Calculated properties

MACE-MPA-0 (machine-learned potential) predicts that BrCuO2Pb2 in R-3m, No. 166 has a cell volume per atom of 23 A^3/atom.
LDA gives AlGaP2 in P3m1, No. 156 a cell volume per atom of 20 A^3/atom.
SevenNet-l3i5 (machine-learned potential) gives O4SiSn in Cmmm, No. 65 (Pm configuration, 67% heteroatomic pairs) a cell volume per atom of 10 A^3/atom.
MACE-MPA-0 (machine-learned potential) gives face-centered cubic copper a cell volume per atom of 12 A^3/atom. Experimentally, it has a volume of 11.81 Å³/atom (diffraction).
revPBE gives Ag3InO2 in Pmma, No. 51 a cell volume per atom of 21 A^3/atom.
PET-MAD-S 1.6 (machine-learned potential) predicts that rock-salt PbS in Fm-3m (at 2 GPa) has a cell volume per atom of 26 A^3/atom. When PbS (Fm-3m) at ambient pressure is measured, the volume is 25.98 Å³/atom (200 K, diffraction).
PBE gives O9Pb3Ti2Zr in Cmm2, No. 35 ([010] axis strained uniaxially by +2.4%) a cell volume per atom of 14 A^3/atom.
PBEsol gives HfZr2GeO8 in I-4 (+0.5% biaxial strain in the (001) plane) a cell volume per atom of 11 A^3/atom.
PBE gives tistarite (titanium sesquioxide) a cell volume per atom of 11 A^3/atom. Experiment gives it a volume of 10.44 Å³/atom (diffraction).
EAM (force field) predicts that CoPt3Ni2Cu6 in Pmm2 (-1.2% biaxial strain in the (100) plane) has a cell volume per atom of 12 A^3/atom.
GFN1-xTB (tight binding) gives SiSn in I-4m2 a cell volume per atom of 19 A^3/atom.
SevenNet-l3i5 (machine-learned potential) gives Ca2In2O5 in I4/mmm, No. 139 a cell volume per atom of 16 A^3/atom.
r2SCAN gives CdHg2MgTe4 in Pmm2, No. 25 a cell volume per atom of 35 A^3/atom.
PET-OMat-S (machine-learned potential) predicts that GeNiPtSi in Pm, No. 6 ([010] axis strained uniaxially by +0.75%) has a cell volume per atom of 14 A^3/atom.
PET-MAD-S 1.6 (machine-learned potential) gives C3Ge2Si5 in I-4m2, No. 119 ([001] axis strained uniaxially by +2.4%) a cell volume per atom of 14 A^3/atom.
PBE+D3(BJ) predicts that In8SSe5Te2 in P3m1, No. 156 has a cell volume per atom of 30 A^3/atom.
PBEsol predicts that Ga2B3N3As2 in Cm (at 6 GPa) has a cell volume per atom of 11 A^3/atom.
PET-MAD-S 1.6 (machine-learned potential) predicts that Al3AsP2 in Imm2, No. 44 (biaxial ε∥ = +1.6%, (001) plane) has a cell volume per atom of 22 A^3/atom.
PET-OMAD-S (machine-learned potential) predicts that Ta3Mo in P4/mmm has a cell volume per atom of 17 A^3/atom.
rev-vdW-DF2 predicts that SeSnTe3W in P3m1, No. 156 (external pressure of 2 GPa) has a cell volume per atom of 26 A^3/atom.
SevenNet-l3i5 (machine-learned potential) predicts that A15 Nb3Si has a cell volume per atom of 17 A^3/atom. Experimentally, Nb3Si (Pm-3m) has a volume of 18.79 Å³/atom (diffraction).
LDA predicts that MoReS4 in P-6m2, No. 187 has a cell volume per atom of 17 A^3/atom.
PET-OMat-S (machine-learned potential) predicts that WTi3Si4 in Pmm2 has a cell volume per atom of 15 A^3/atom.
PBE gives B3Ga2N4P in Imm2, No. 44 a cell volume per atom of 9 A^3/atom.
GFN1-xTB (tight binding) predicts that wurtzite gallium(III) phosphide ([11-20] axis strained uniaxially by +0.8%) has a cell volume per atom of 23 A^3/atom. Experiment gives unstrained GaP (F-43m) a volume of 20.24 Å³/atom (diffraction).
r2SCAN+rVV10+SOC gives Cd2SeTe in P-4m2, No. 115 a cell volume per atom of 31 A^3/atom.
PBEsol gives TaNbCo4 in P-6m2 (-2.4% biaxial strain in the (0001) plane) a cell volume per atom of 12 A^3/atom.
Stillinger-Weber (force field) predicts that HgTe2Zn in P63mc, No. 186 has a cell volume per atom of 31 A^3/atom.
PET-OMAD-S (machine-learned potential) gives HfO5W in Pm, No. 6 ([100] axis strained uniaxially by +2.25%) a cell volume per atom of 14 A^3/atom.
PBE gives Al2InGaSe6 in R3 a cell volume per atom of 23 A^3/atom.
PBE predicts that rhombohedral AlBiO3 has a cell volume per atom of 11 A^3/atom.
PBEsol gives rutile-type magnesium hydride a cell volume per atom of 10 A^3/atom. Measurements on it find a volume of 10.27 Å³/atom (diffraction).